Sr3Pd2Sn7 (Cmmm, orthorhombic) was studied in DFT (r2SCAN), where its shear modulus equals 25 GPa and its Young's modulus equals 66 GPa.
Within r²SCAN+rVV10, without spin-orbit coupling, over all directions, MgIn2Se2S2 (R-3m) is found to have an electron effective mass of 0.18 electron masses.
LiBa5Nb4O15 (R-3m, rhombohedral) was studied in DFT (r2SCAN), where its formation energy equals -3.14 eV per atom.
Within DFT (r2SCAN), the (100) surface of Hg2Mo2O7 (P-1) is found to have a surface energy of 0.30 J/m².
Within r²SCAN0, α-Mg2SiO4 is found to have a volume of 10.1 Å³ per atom. In experiments on it, the volume is 10.37 Å³/atom (295 K, diffraction).
HfWSi (Pnma, orthorhombic) was studied in DFT (r2SCAN), where its ratio of the second-greatest to the greatest of the three principal plasma energies equals 0.88, its share of sunlight that a flat surface absorbs equals 45 %, its transmittance of daylight through a film 10 nm thick equals 22 %, its plasmonic quality −ε1/ε2 at 633 nm equals 0.00, its reflectance at 633 nm equals 51 % and its contrast of the reflectance between polarisations at 633 nm equals 2 points.
Within r²SCANh, AlTa2O6 (P2_1/c, monoclinic) (remark: without LO-TO splitting) is found to have a highest zone-center phonon of 872 cm⁻¹.
Within DFT (r2SCAN), Sr2AuSb (Fm-3m, cubic) is found to have a volume of 30.7 Å³ per atom.
CaMo2O4 (Fd-3m, cubic) was studied in r²SCAN+U, where its magnetic moment equals 0.00 μB per atom.
Within hybrid DFT (HSE06), AlSiO3 (P-31m, trigonal) is found to have a calculated band gap of 6.82 eV.
CaAsP2 (P-1, triclinic) was studied in Boltzmann equation in r²SCAN, where its share of the lattice thermal conductivity that is tunnelling between modes at 300 K by the Boltzmann equation in r2SCAN equals 2.37 %, its ratio of the best direction's lattice thermal conductivity to the worst's at 300 K by the Boltzmann equation in r2SCAN equals 1.81, its lattice thermal conductivity in its worst direction at 300 K by the Boltzmann equation in r2SCAN equals 2.81 W/(m K), its mean width of the phonons, as a share of their frequency, at 300 K by the Boltzmann equation in r2SCAN equals 1.35 % and its mean lattice thermal conductivity in r2SCAN at 300 K equals 4.1 W/(m K).
The (0001) face of CaNi3 (R-3m, rhombohedral) was studied in DFT (r2SCAN), where its surface energy equals 1.22 J/m².